* CdAg7 (Fm-3m, cubic): HSE06 energy of formation 0.0 eV per atom
* Al4In2As5Sb (P3m1, trigonal), (0001) biaxial strain, ε∥ = +1%, ε⊥ = 0: HSE06 computed band gap 1.1 eV
* Al4NiRh3 (P4/mmm, tetragonal): SevenNet-0 (machine-learned potential) shear modulus (Hill average) 35.91 GPa, Young's modulus (Hill average) 100.9 GPa, elastic constant C11 217.2 GPa, elastic constant C12 173.9 GPa, elastic constant C13 162.4 GPa, elastic constant C33 183.4 GPa
* SnNiAu2 (P4/mmm, tetragonal): LDA energy of formation 0.0 eV per atom
* rock salt gallium(II) telluride, uniaxial [001] strain of +1.5%: HSE06 volume 25 Å³ per atom [experiment: unstrained GaTe (C2/m): volume 29.94 Å³/atom (diffraction)]
* Ti2TaSi2C5 (P3m1, trigonal): revTPSS (remark: doubtful: it includes the strain energy of another functional's geometry) energy of formation -0.1 eV per atom
* 2H-gallium monosulfide, uniaxial [11-20] strain of +1.5%: CHGNet 0.3.0+D3(BJ) (machine-learned potential) volume 21 Å³ per atom [experiment: unstrained GaS (P63/mmc): volume 21.57 Å³/atom (diffraction)]
* NbLu2YO7 (Cmcm, orthorhombic), in the LaLu2NbO7 lattice: r2SCAN (remark: doubtful) mean electron mass 1.56 electron masses
* BaAuGa (Pnma): PBEsol density of states within about 0.4 eV of the Fermi level 0.555 states/eV per atom
* Al3RuNi (Cmcm, orthorhombic): r2SCAN+rVV10 density of states within about 0.4 eV of the Fermi level 0.479 states/eV per atom, energy relative to the Cmmm order 20.92 meV/atom
* PtMgO3 (P6_322, hexagonal): HSE06 mean electron mass 1.13 electron masses
* Cu2UP2O10 (C2/m, monoclinic), +3% biaxial strain parallel to (010): r2SCAN largest spin moment on one atom 0.713 μB, energy relative to the unstrained cell 10.58 meV/atom, mean in-plane stress, positive in tension 4.226 GPa
* ZnPt5Fe2 (I4/mmm, tetragonal): PBEsol+DMFT largest lasting moment of a d shell in the paramagnet 2.536 μB, largest instantaneous moment of a d shell 2.787 μB
* AlIn4N3As2 (Cm, monoclinic): PBEsol computed band gap 0.0 eV
* double perovskite CoFeLa2O6 (R-3, rhombohedral): HSE06 largest spin moment on one atom 4.130 μB
* TaCoSe5 (Cmcm), on the lattice of TaCoTe5: r2SCAN net moment 0.2 μB per atom
* V2NbSi (Ama2, orthorhombic): PBEsol density of states within about 0.2 eV of the Fermi level 1.351 states/eV per atom
* AlGaInN3 (I4mm, tetragonal): r2SCAN-L mean electron mass 0.51 electron masses
* GaCu2Fe (Fm-3m, cubic), under 6 GPa pressure: LDA volume 11 Å³ per atom
* PbRe3 (P4mm, tetragonal): rSCAN (remark: doubtful: it includes the strain energy of another functional's geometry) energy of formation 1.0 eV per atom
* ZnSbP (P3m1, trigonal): rSCAN volume 20 Å³ per atom
* C5H10CdN4O4S2 (P212121), at 6 GPa: mTASK (remark: doubtful) hole mass (harmonic mean over directions) 3.945 m_e
* MgRhCo2C (P4/mmm), +1.5% biaxial strain in the (001) plane: PBEsol+DMFT computed band gap 0.0 eV
* Sn2Os (I4/mcm, tetragonal), uniaxial [100] strain of +3%, laterally clamped: r2SCAN computed band gap 0.0 eV